DFT results

Calculations on SrIn [Pm-3m] with r²SCAN yield a theoretical band-gap energy of 0.00 eV.

Calculations on ZrV₂CrC₄ [R3m] with SevenNet-l3i5 (machine-learned potential) yield a formation energy of -0.38 eV atom⁻¹.

Calculations on BeHgZn₂Te₄ [R3m] with PET-OMAD-S (machine-learned potential) yield an incompressibility of 48 GPa.

Calculations on TaNb₃Co₂Si₄ [Cm] with GGA-PBEsol yield a theoretical band-gap energy of 0.00 eV.

With HSE, we obtain for Ta₂WSiC₄ [P3m1] a DOS near EF (about ±0.2 eV) of 0.327 states/eV per atom.

Calculations on LaAlTa2O8 [P2] with r²SCAN yield a median photon energy hν for optical transitions of 8.960 eV.

Calculations on TaMnNi₅Rh [Pmmm] (under uniaxial strain of +0.8% in the [010] direction) with vdW-DF-C09 yield a magnetization M of 0.53 μB/atom.

Calculations on wurtzite InP [P63mc] (+0.75% shear strain between [0001] and [1-100]) with RS-DDH yield a theoretical lowest direct band-gap energy E_dir of 1.212 eV. Experiment gives InP (P63mc) a band gap of 1.42 eV (nanostructure, 300 K, photoluminescence).

With r²SCAN, we obtain for Ge₄SSe₂Te [I-42m] a formation energy of 0.16 eV atom⁻¹.

With r²SCAN, we obtain for Co5PdNi2 [R3m] a magnetization M of 1.38 μB/atom.

With WC, we obtain for VAl₂ [I4/mmm] (remark: not the ground state) a magnetization M of 0.21 μB/atom.

With SOGGA11, we obtain for As₂S₃ [P2₁/m] a harmonic mean of the directional hole effective masses of 0.416 mₑ and a median photon energy hν for optical transitions of 2.253 eV.

With HSE, we obtain for cubic SrVO₃ [Pm-3m] (shear strain of +6.75% between the [110] and [001] directions) a magnetization M of 0.20 μB/atom.

Calculations on K₅AgO₂Te [P4/mmm] with GGA-PBEsol yield a frequency of the lowest Γ-point optical mode (negative values denote imaginary frequencies) of 64.67 cm-1, a mean electronic dielectric constant ε∞ of 3.439 and a n∞ (orientational average) of 1.854.

With r²SCAN, we obtain for KPN₂ [Fd-3m] a theoretical band-gap energy of 3.19 eV.

With AM05, we obtain for FePd₂Ni₆ [C2/m] a magnetization M of 0.81 μB/atom.

Calculations on Ga₃PAs₂ [I-4m2] (fixed In₃PAs₂ cell) with PBE0 yield a theoretical lowest direct band-gap energy E_dir of 0.310 eV.

With vdW-DF-cx, we obtain for Co [Fm-3m] a magnetization M of 1.60 μB/atom. In the lab, it shows a saturation moment per atom of 1.75 μB (fcc).

Calculations on CdSnAs2 [Ama2] with MS-PBEl (remark: doubtful: it includes the strain energy of another functional's geometry) yield a formation energy of -0.09 eV atom⁻¹. In experiments on CdSnAs2 (I-42d), the formation enthalpy is -60.7 kJ/mol.

Calculations on NbSeSH [R3m] with rVV10 yield an average volume per atom of 16.4 Å³ per atom.

Calculations on Pb6STe5 [C2/m] (+2% biaxial strain in the (010) plane) with r²SCAN yield a longest center-to-vertex distance in the S coordination polyhedron of 3.151 angstrom and a lattice strain Δd/d0 of the (010) planes of -1.373 %.

Calculations on LaAgSbF [P4/nmm] (fixed LaAgAsF cell) with HSE yield a DOS near EF (about ±0.2 eV) of 0.020 states/eV per atom.

With r²SCAN, we obtain for Rh₂CoSb [I4/mmm] a magnetization M of 0.55 μB/atom. When Rh2CoSb (I4/mmm) is measured, the saturation moment per atom is 0.65 μB (tetragonal D0_22 Heusler, single crystal, 2 K, magnetometry).

With GGA-PBEsol, we obtain for BaZnPbGa₂ [Imm2] a formation energy of -0.36 eV atom⁻¹.

With SG4, we obtain for Cd5Pb3S7Te [Cm] a formation energy of -0.40 eV atom⁻¹.

Calculations on C₂H₅N₇O₄ [P2₁/c] (under 1 GPa) with DD-PBE0 yield a theoretical band-gap energy of 4.57 eV.

Calculations on Co₆PtGe₄ [P3m1] ((0001) biaxial strain, ε = -3%) with HSE (remark: doubtful: the cell isn't fully relaxed) yield a DOS near EF (about ±0.4 eV) of 0.311 states/eV per atom, a DOS spin polarization near EF of -13.39 %, a highest spin magnetic moment among all atomic sites of 2.058 μB, an E(ε) − E(0) of 63.14 meV per atom and an average in-plane stress (tensile positive) of -3.535 GPa.

Calculations on Ca3SiO [Imma] (-2% uniaxial strain along [100]) with MS-B86bl yield an E(ε) − E(0) of 3.431 meV per atom and a stress along the uniaxial loading direction (positive for tension) of -2.513 GPa.

With PET-OMAD-S (machine-learned potential), we obtain for Ir₅Au [P4/mmm] a frequency of the lowest Γ-point optical mode (negative values denote imaginary frequencies) of 66.27 cm-1.

With r²SCAN, we obtain for a sheet of NbSe2Cl2 (+2% uniaxial strain in its plane, at right angles to a shortest lattice vector) a conduction-band effective mass of 1.58 mₑ.

Calculations on Tl₂RuCl₂Br₄ [C2/m] ((010) biaxial strain, ε∥ = -2.25%, ε⊥ = 0) with r²SCAN yield a magnetization M of 0.22 μB/atom.

Calculations on HfSnVS₆ [P312] with r2SCAN+D3(BJ) yield an average volume per atom of 21.0 Å³ per atom.